{"compound": "CsNdZnTe3", "space_group": "Cmcm", "method": "PBE", "average volume per atom [Å^3/atom]": 39.4, "experiment": "volume 36.83 Å³/atom (153 K, diffraction)"}
{"compound": "AgCuS", "space_group": "Cmcm", "method": "r2SCANh", "average volume per atom [Å^3/atom]": 18.5, "experiment": "volume 18.00 Å³/atom (diffraction)"}
{"compound": "NH₄P", "space_group": "#2", "method": "r2SCAN+D4", "average volume per atom [Å^3/atom]": 10.7}
{"compound": "La₂RhRuI₂", "space_group": "#164", "method": "vdW-DF-cx", "average volume per atom [Å^3/atom]": 30.9}